Simulation summary

In2AlGaS4 in C2 by HSE06 -> calculated band-gap energy 1.63 eV
Sr2Sb2O2S3 in C2/m, ε_biax = +1.2% in the (001) plane by r2SCAN -> calculated minimum vertical band gap 1.388 eV; vs observed: unstrained Sr2Sb2O2S3 (P21/c): band gap = 2.44 eV (powder, diffuse reflectance)